## tetragonal Pb2ZrNbO6 (space group P4/mmm), +2% biaxial strain in the (001) plane
r²SCAN results
a-axis length: 5.930 Å
c lattice constant: 4.063 Å
density ρ: 8.073 g cm⁻³
⟨d_NN⟩: 2.214 Å
shortest O–X distance (X in the first shell): 2.032 Å
longest O bond length in the first coordination shell: 2.149 Å

## tetragonal Rb2PbSnBr6 (space group P4/m), at 4 GPa
LDA results
a-axis length: 7.465 Å
c lattice constant: 5.630 Å
density ρ: 5.167 g cm⁻³
⟨d_NN⟩: 2.887 Å
mean bond length between the Rb site and its 8 nearest neighbours: 3.514 Å

## NbSiC2 (space group P3m1), -1% biaxial strain in the (0001) plane
r²SCAN results
a-axis length: 3.191 Å
c lattice constant: 11.00 Å
density ρ: 4.964 g cm⁻³
⟨d_NN⟩: 1.960 Å
shortest C–X distance (X in the first shell): 1.872 Å
longest C bond length in the first coordination shell: 2.178 Å

## Sn3SSe5 (space group P3m1)
PBE+D3(BJ) results
a-axis length: 3.812 Å
c lattice constant: 17.92 Å
density ρ: 5.764 g cm⁻³
⟨d_NN⟩: 2.702 Å
shortest Se–X distance (X in the first shell): 2.718 Å
longest Se bond length in the first coordination shell: 2.724 Å

## NdFe2Co2Ge2 (space group Pnnm)
PBE results
a-axis length: 6.740 Å
b-axis lattice constant: 7.808 Å
c lattice constant: 4.027 Å

## orthorhombic ordered Zr0.5Ti0.5O2 (space group Cmmm)
PBE results
a-axis length: 6.704 Å
b-axis lattice constant: 6.776 Å
c lattice constant: 3.130 Å
density ρ: 4.744 g cm⁻³
⟨d_NN⟩: 2.005 Å
shortest O–X distance (X in the first shell): 1.976 Å
observed: Zr0.5Ti0.5O2 (orthorhombic, Pbcn): density = 5.15 g/cm³ (theoretical density from unit cell)

## tetragonal Nd2SbO2 (space group I4/mmm)
PBE results
a-axis length: 3.966 Å
c lattice constant: 13.71 Å
density ρ: 6.811 g cm⁻³
⟨d_NN⟩: 2.565 Å
shortest Nd–X distance (X in the first shell): 2.307 Å
longest Nd bond length in the first coordination shell: 2.307 Å
observed: a = 3.965 Å (single crystal, 293 K, single-crystal X-ray diffraction)

## GeSiN2O (space group Cm)
PBE results
a-axis length: 10.27 Å
b-axis lattice constant: 3.004 Å
c lattice constant: 4.818 Å
density ρ: 3.643 g cm⁻³
⟨d_NN⟩: 1.712 Å

## orthorhombic HfFe6Ga6 (space group Immm), +1.5% biaxial strain in the (001) plane
LDA results
a-axis length: 4.936 Å
b-axis lattice constant: 8.235 Å
c lattice constant: 8.285 Å
density ρ: 9.190 g cm⁻³
⟨d_NN⟩: 2.471 Å
shortest Fe–X distance (X in the first shell): 2.412 Å

## orthorhombic ReMoO6 (space group Cmmm)
PBE results
a-axis length: 7.393 Å
b-axis lattice constant: 12.82 Å
c lattice constant: 7.590 Å
density ρ: 5.237 g cm⁻³
⟨d_NN⟩: 1.886 Å
shortest Mo–X distance (X in the first shell): 1.901 Å

## triclinic Na2CrI6O18 (space group P-1)
PBE+U results
a-axis length: 7.417 Å
b-axis lattice constant: 7.469 Å
c lattice constant: 7.561 Å

## tetragonal Co2AgF6 (space group P42/mnm)
PBE+U results
a-axis length: 4.819 Å
c lattice constant: 10.10 Å

## monoclinic ordered Ge0.25Si0.75O2 (space group C2)
PBEsol results
a-axis length: 7.102 Å
b-axis lattice constant: 7.097 Å
c lattice constant: 6.998 Å
density ρ: 2.682 g cm⁻³
⟨d_NN⟩: 1.632 Å
conventional unit cell angle β: 90.27 degrees

## LaCoIn4 (space group Cmcm)
PBE results
a-axis length: 4.529 Å
b-axis lattice constant: 17.13 Å
c lattice constant: 7.238 Å

## β-disodium disulfide (space group P63/mmc), +2% biaxial strain in the (0001) plane
r²SCAN results
a-axis length: 4.532 Å
c lattice constant: 10.10 Å
density ρ: 2.036 g cm⁻³
⟨d_NN⟩: 2.530 Å
shortest S–X distance (X in the first shell): 2.151 Å
longest S bond length in the first coordination shell: 2.151 Å
observed: unstrained NaS (β, Li2O2 type, P63/mmc): density = 2.05 g/cm³; unstrained NaS (P63/mmc): a = 4.494, c = 10.228 Å (X-ray rotation and powder photographs)

## triclinic calcium pyrovanadate (space group P-1)
PBE+U results
a-axis length: 6.762 Å
b-axis lattice constant: 7.087 Å
c lattice constant: 7.151 Å
observed: a = 6.668, b = 6.923, c = 7.018 Å (powder XRD, on the paper's own axes)

## orthorhombic NaLaZr2O6 (space group Pmm2), at 6 GPa
PBE results
a-axis length: 4.061 Å
b-axis lattice constant: 8.245 Å
c lattice constant: 4.110 Å
density ρ: 5.314 g cm⁻³
⟨d_NN⟩: 2.129 Å
shortest La–X distance (X in the first shell): 2.501 Å

## monoclinic Au3InBi (space group P2/m), -2% biaxial strain in the (001) plane
PBEsol results
a-axis length: 5.896 Å
b-axis lattice constant: 4.667 Å
c lattice constant: 8.046 Å
density ρ: 13.72 g cm⁻³
⟨d_NN⟩: 2.791 Å
shortest Au–X distance (X in the first shell): 2.732 Å

## trigonal cobalt digermanide (space group P-3m1), at 4 GPa
PBEsol results
a-axis length: 2.938 Å
c lattice constant: 5.486 Å
density ρ: 8.269 g cm⁻³
⟨d_NN⟩: 2.369 Å
mean bond length between the Ge site and its 3 nearest neighbours: 2.369 Å
observed: CoGe2 (face-centered orthorhombic) at ambient pressure: density = 7.5 g/cm³

## trigonal ordered CdS0.5Se0.5 (space group P3m1), +1.5% biaxial strain in the (11-20) plane
PBEsol results
a-axis length: 4.246 Å
c lattice constant: 6.986 Å
density ρ: 5.194 g cm⁻³
⟨d_NN⟩: 2.566 Å
shortest S–X distance (X in the first shell): 2.542 Å
longest S bond length in the first coordination shell: 2.568 Å

## rhombohedral LaY4N5 (space group R-3m)
PBE results
a-axis length: 3.520 Å
c lattice constant: 43.33 Å
density ρ: 6.049 g cm⁻³
⟨d_NN⟩: 2.482 Å
shortest La–X distance (X in the first shell): 2.585 Å
longest La bond length in the first coordination shell: 2.585 Å

## hexagonal AgAu4Pd (space group P-6m2), at 12 GPa
PBEsol results
a-axis length: 4.518 Å
c lattice constant: 5.414 Å
density ρ: 17.39 g cm⁻³
⟨d_NN⟩: 2.638 Å
shortest Pd–X distance (X in the first shell): 2.609 Å
longest Pd bond length in the first coordination shell: 2.936 Å

## orthorhombic Lu4CoSn8 (space group Pmm2), +1% biaxial strain in the (001) plane
r²SCAN results
a-axis length: 4.383 Å
b-axis lattice constant: 4.397 Å
c lattice constant: 16.28 Å
density ρ: 9.040 g cm⁻³
⟨d_NN⟩: 2.895 Å
shortest Sn–X distance (X in the first shell): 2.415 Å

## tetragonal Mn6IrNiN2 (space group P4/mmm), at 5 GPa
LDA results
a-axis length: 3.639 Å
c lattice constant: 7.268 Å
density ρ: 10.50 g cm⁻³
⟨d_NN⟩: 1.963 Å
shortest Ni–X distance (X in the first shell): 2.573 Å
longest Ni bond length in the first coordination shell: 2.574 Å

## monoclinic LaYNb2O8 (space group C2), +1.5% biaxial strain in the (010) plane
PBEsol results
a-axis length: 7.220 Å
b-axis lattice constant: 11.03 Å
c lattice constant: 5.184 Å
density ρ: 5.741 g cm⁻³
⟨d_NN⟩: 1.972 Å
shortest O–X distance (X in the first shell): 1.851 Å

## hexagonal CaGa2 (space group P6/mmm)
PBEsol results
remark: doubtful
a-axis length: 4.330 Å
c lattice constant: 3.944 Å
observed: a = 4.314, c = 4.314 Å (AlB2 type)

## tetragonal Nb2CN (space group P4/mmm)
r²SCAN results
a-axis length: 3.145 Å
c lattice constant: 4.444 Å
density ρ: 8.004 g cm⁻³
⟨d_NN⟩: 2.222 Å
shortest C–X distance (X in the first shell): 2.222 Å
longest C bond length in the first coordination shell: 2.224 Å

## rhombohedral ordered ZnSn0.5Ge0.5O3 (space group R3), +2.4% biaxial strain in the (0001) plane
LDA results
a-axis length: 5.224 Å
c lattice constant: 13.36 Å
density ρ: 6.598 g cm⁻³
⟨d_NN⟩: 1.951 Å
shortest Ge–X distance (X in the first shell): 1.895 Å
longest Ge bond length in the first coordination shell: 1.966 Å

## orthorhombic ordered Ba0.5Sr0.5HfO3 (space group Imm2)
r²SCAN results
a-axis length: 5.855 Å
b-axis lattice constant: 8.244 Å
c lattice constant: 5.864 Å
density ρ: 7.955 g cm⁻³
⟨d_NN⟩: 2.194 Å
shortest Ba–X distance (X in the first shell): 2.689 Å

## trigonal ordered W0.5Mo0.5Se1.5Te0.5 (space group P3m1)
PBE+D3(BJ) results
a-axis length: 3.328 Å
c lattice constant: 25.96 Å
density ρ: 8.595 g cm⁻³
⟨d_NN⟩: 2.564 Å
shortest Te–X distance (X in the first shell): 2.695 Å
longest Te bond length in the first coordination shell: 2.704 Å

## tetragonal HfVO4 (space group I-4m2), started as I-4m2
PBEsol results
a-axis length: 3.840 Å
c lattice constant: 9.925 Å
density ρ: 6.657 g cm⁻³
⟨d_NN⟩: 1.947 Å
shortest V nearest-neighbor distance: 1.930 Å

## trigonal MgCdZnO3 (space group P3m1)
PBEsol results
a-axis length: 3.099 Å
c lattice constant: 7.704 Å
density ρ: 6.481 g cm⁻³
⟨d_NN⟩: 2.166 Å
shortest Mg–X distance (X in the first shell): 2.123 Å
longest Mg bond length in the first coordination shell: 2.137 Å